When cubic ZrW2O8 in P213 (r2SCAN-optimized structure) is calculated with LC-ωPBE, the calculated band gap is 10.74 eV. Experimentally, ZrW2O8 (P213) has a band gap of 4.0 eV.

We ran HSEsol on hexagonal SrIn2As2 in P63/mmc and found that its formation energy is -0.75 eV/atom.